## Ba4Cl3FAt4 (I-42m)
r2SCAN+rVV10+SOC results
computed smallest direct gap: 2.895 eV

## zinc-blende Si0.5Ge0.5 (F-43m)
HSE06 hybrid DFT results
computed smallest direct gap: 2.614 eV

## ceria (CeO2), ε_[110] = +1.6%, uniaxial
DFT (PBEsol) results
computed smallest direct gap: 2.024 eV
measured: unstrained CeO2 (fluorite, Fm-3m): smallest direct gap = 3.37 eV (powder, diffuse reflectance)

## ordered Sn0.75Ge0.25O2 (P-4m2), (110)-plane biaxial strain: +1%
DFT (PBEsol) results
computed smallest direct gap: 1.389 eV

## Ga8PAs6Sb (R3m), keeping the Al8PAs6Sb lattice
HSE06 hybrid DFT results
computed smallest direct gap: 0.458 eV

## Zn3Cd4S5Te2 (R3m), (0001)-plane biaxial strain: +1%
r2SCAN+rVV10 results
remark: doubtful: the gap is so narrow that the bands may be crossed or inverted
computed smallest direct gap: 0.090 eV

## GaCaH5 (P21), (001)-plane biaxial strain: +3%
r2SCAN+D3(BJ) results
computed smallest direct gap: 3.450 eV

## Rb2KCsTe2 (P-3m1)
HSE06 hybrid DFT results
computed smallest direct gap: 2.424 eV

## MgCs2I3Cl (Immm)
DD-RSH-CAM results
computed smallest direct gap: 5.577 eV

## In2CdGeO6 (R-3)
HSE06 hybrid DFT results
computed smallest direct gap: 2.690 eV
hole mass (harmonic mean over directions): 1.531 m_e

## ordered Ga0.2Al0.8N (I4/m)
r2SCAN meta-GGA results
computed smallest direct gap: 4.527 eV

## NaLa2TaO6 (P21/c), +2.25% shear strain between [010] and [100]
r2SCAN+SOC results
computed smallest direct gap: 4.627 eV

## YScAu2O6 (P2/m)
r2SCAN meta-GGA results
computed smallest direct gap: 0.799 eV

## LaBiO4 (C2/c)
GW (G0W0 from PBEsol) results
computed smallest direct gap: 2.544 eV

## HSbS2 (C2/m), (010)-plane biaxial strain: +1.6%
DD-PBE0+SOC results
computed smallest direct gap: 2.231 eV

## CsNaOsO4 (I-4), -1.5% biaxial strain in the (100) plane, other dimensions held
r2SCAN meta-GGA results
computed smallest direct gap: 1.526 eV

## α-ZrBaP2O8
HSE06 hybrid DFT results
computed smallest direct gap: 6.171 eV

## KAu2PSe4 (I222), at 4.5 GPa
HSE06 hybrid DFT results
computed smallest direct gap: 0.903 eV

## WMo2STe3Se2 (Cm)
r2SCAN+rVV10 results
computed smallest direct gap: 1.396 eV

## Rb2PbSe2O8 (R-3m), on the lattice of K2PbSe2O8
r2SCAN meta-GGA results
computed smallest direct gap: 4.812 eV

## ordered PbS0.5Se0.5 (C2/m), -3% equibiaxial strain in (001), other strain components zero
HSE12s results
computed smallest direct gap: 0.432 eV
energy relative to the unstrained cell: 23.64 meV/atom
mean in-plane stress, positive in tension: -4.898 GPa
measured: unstrained PbS0.5Se0.5 (alloy, Fm-3m): band gap = 0.33 eV (300 K)

## HfSc2MgO6 (R3)
DFT (PBEsol) results
computed smallest direct gap: 4.620 eV

## ordered Sr0.5Ba0.5O (I41/amd)
MS2 results
computed smallest direct gap: 2.615 eV

## tetragonal ZrOS (P4/nmm)
DFT (PBEsol) results
computed smallest direct gap: 0.598 eV